Computed values

Calculations on Fm-3m NaF(100) on P4/mmm K2PtCl4(111), fit 2 with r2SCAN+rVV10 yield an ideal work of separation of 0.142 J m⁻², a shortest interatomic distance across the interface of 2.63 Å and an interfacial dipole energy of -0.742 eV.
With dielectric-dependent PBE0, we obtain for amorphous SiO2 on 4H-SiC (remark: a learned potential made the glass) a computed E_g,ins of 9.83 eV.
With r2SCAN+rVV10, we obtain for the KMgF3(110) (Pm-3m)/AlGaAs2(100) (P-4m2) [zincblende (110)] interface, fit 2 an ideal work of separation of 1.17 J m⁻², a shortest interatomic distance across the interface of 1.84 Å and an interfacial dipole energy of -1.98 eV.
Calculations on the CdTe(110) (F-43m)/ZnSe(110) (F-43m) interface with r2SCAN+rVV10 yield an ideal work of separation of 0.148 J m⁻², a shortest interatomic distance across the interface of 2.73 Å and an interfacial dipole energy of -0.256 eV.
Calculations on Zr5Si3O [P63/mcm, no. 193] with r2SCAN yield a D_calc of 6.10 g/cc, an energy relative to the most stable decomposition products of 7 meV per atom, a cohesion energy of 6.42 eV/atom and a total DOS at the Fermi energy of 0.45 per eV per atom.
With r2SCAN+rVV10 with HSE06 band edges, we obtain for a Ru(0001) (P63/mmc)/CaO(100) (Fm-3m) Schottky contact (remark: this method failed a lab check: a barrier's change between two metals on one substrate) an E_c − E_F at the interface of 2.32 eV and an E_F − E_v at the interface of 3.00 eV.
Calculations on the LiF(100) (Fm-3m)/CaS(100) (Fm-3m) interface, fit 2 with r2SCAN+rVV10 with HSE06 band edges yield a band offset VBM(film) − VBM(substrate) of -4.67 eV and a band offset CBM(film) − CBM(substrate) of 3.78 eV.
Calculations on the Ni2In3(0001) (P-3m1)/ZnS(110) (F-43m) interface with r2SCAN+rVV10 yield a shortest interatomic distance across the interface of 2.45 Å and an interfacial dipole energy of -0.689 eV.
With r2SCAN+rVV10, we obtain for the CaF2(111) (Fm-3m)/PbTiO3(100) (P4mm) interface, fit 2 an ideal work of separation of 0.837 J m⁻², a shortest interatomic distance across the interface of 2.01 Å and an interfacial dipole energy of -0.312 eV.
Calculations on the Zn2SnO4(010) (Imma) [spinel (110)]/ZnGa2O4(110) (Fd-3m) interface with r2SCAN+rVV10 yield an ideal work of separation of 1.90 J m⁻², a shortest interatomic distance across the interface of 1.91 Å and an interfacial dipole energy of 0.184 eV.
Calculations on Co3CuSi8 [Pm-3m, no. 221] (partner: SrTiO3(001)) with r2SCAN+rVV10 yield a W_adh with SrTiO3(001) (DFT, r²SCAN+rVV10) of 2.59 J m⁻².
Calculations on the Zn0.5Cd0.5Te–Hg0.1875Zn0.5Cd0.3125Te heterointerface, strained to Hg0.1875Zn0.5Cd0.3125Te (001) with HSE06 + SOC yield a band offset CBM(second layer) − CBM(first layer) of -0.263 eV, a band offset VBM(first layer) − VBM(second layer) of -0.105 eV, a computed energy gap of the first layer of 1.55 eV and a computed energy gap of the second layer of 1.18 eV.
Calculations on a LaZn(110) (Pm-3m)/CaS(100) (Fm-3m) Schottky contact with r2SCAN+rVV10 with HSE06 band edges (remark: this method failed a lab check: a barrier's change between two metals on one substrate) yield an E_c − E_F at the interface of 0.368 eV and an E_F − E_v at the interface of 3.03 eV.
With r2SCAN+rVV10, we obtain for the Rb2PtCl6(100) (Fm-3m)/YN(100) (Fm-3m) interface an ideal work of separation of 0.283 J m⁻², a shortest interatomic distance across the interface of 2.81 Å and an interfacial dipole energy of 0.401 eV.
Calculations on the TiN(100) (Fm-3m)/Li3P(0001) (P63/mmc) interface with r2SCAN+rVV10 (remark: this method failed a lab check: work of separation) yield an ideal work of separation of 0.873 J m⁻².
Calculations on I-42m Ag2BaGeS4(001) on 4H SiC(10-10) with r2SCAN+rVV10 with HSE06 band edges yield a band offset VBM(film) − VBM(substrate) of 1.42 eV and a band offset CBM(film) − CBM(substrate) of -0.0945 eV.
Calculations on a-Al0.7Ti0.3ON0.43/GaN with r2SCAN with hybrid band edges (remark: a learned potential made the glass) yield a valence-edge offset (barrier for holes) of 0.130 eV.
With r2SCAN, we obtain for AlTaO4 [P2/c, no. 13] a mean atomic volume of 10.0 Å3/atom. In experiments on AlTaO4 (C2/m), the volume is 11.73 Å³/atom (diffraction).
Calculations on the PbTiO3–K0.5Na0.5SbO3 heterointerface, strained to Ba0.5Pb0.5TiO3 (001) with a dielectric-dependent hybrid + SOC yield a band offset VBM(first layer) − VBM(second layer) of 1.68 eV, a computed energy gap of the first layer of 2.42 eV and a computed energy gap of the second layer of 2.16 eV.
With r2SCAN+rVV10 with HSE06 band edges, we obtain for the MgO(100) (Fm-3m)/MgGeP2(001) (I-42d) interface, fit 2 a band offset VBM(film) − VBM(substrate) of -1.05 eV and a band offset CBM(film) − CBM(substrate) of 3.56 eV.
With r2SCAN+rVV10, we obtain for Pm-3m NdCd(111) on P63/mmc Pm(0001) an ideal work of separation of 1.93 J m⁻², a shortest interatomic distance across the interface of 3.01 Å and a work function of the film minus that of the substrate of 0.298 eV.
Calculations on R-3m MoB2(10-11) on P63mc CdSe(10-10) with r2SCAN+rVV10 with HSE06 band edges (remark: this method failed a lab check: a barrier's change between two metals on one substrate) yield an E_c − E_F at the interface of 0.224 eV and an E_F − E_v at the interface of 1.23 eV.
Calculations on the Nb3Ge(111) (Pm-3n)/PdHg(110) (P4/mmm) interface with r2SCAN+rVV10 yield an ideal work of separation of 2.85 J m⁻², a shortest interatomic distance across the interface of 2.55 Å and a work function of the film minus that of the substrate of -0.856 eV.
With r2SCAN+rVV10, we obtain for R-3m KHoS2(10-14) on I4/mmm Bi2O2Se(103) an ideal work of separation of 1.04 J m⁻², a shortest interatomic distance across the interface of 2.24 Å and an interfacial dipole energy of -0.219 eV.
With r2SCAN+rVV10, we obtain for P42/mnm SnO2(100) on P21/c Ca3WO6(10-1) an ideal work of separation of 2.42 J m⁻², a shortest interatomic distance across the interface of 1.99 Å and an interfacial dipole energy of 2.43 eV.
With dielectric-dependent PBE0, we obtain for amorphous Al2Si2O7 on 4H-SiC (remark: a learned potential made the glass) a computed E_g,ins of 8.55 eV.
With r2SCAN+rVV10 with HSE06 band edges, we obtain for the HfO2(100) (Pca21)/CdS(11-20) (P63mc) interface a band offset VBM(film) − VBM(substrate) of -1.76 eV and a band offset CBM(film) − CBM(substrate) of 2.09 eV.
With r2SCAN+rVV10, we obtain for the SrMg(100) (Pm-3m)/LiF(100) (Fm-3m) interface a shortest interatomic distance across the interface of 2.21 Å and an interfacial dipole energy of 1.70 eV.
With r2SCAN, we obtain for amorphous La0.6Zr0.4O1.24N0.31 on 4H-SiC (remark: a learned potential made the glass) a ρ (insulator) of 5.83 g/cc and an electronic dielectric constant of the gate insulator of 4.87.
Calculations on a bilayer with HfSSe on top of HfSeS with r2SCAN+rVV10 with HSE06 band edges yield a band offset CBM(top layer) − CBM(bottom layer) of -0.0633 eV.
Calculations on the BeTe(110)/ZrC interface with r2SCAN yield an interfacial energy of 0.542 J m⁻².
Calculations on TeO3 [P-31c, no. 163] with r2SCAN+rVV10 yield a mean atomic volume of 11.0 Å3/atom. Measurements on TeO3 (R-3c) find a volume of 11.35 Å³/atom (diffraction).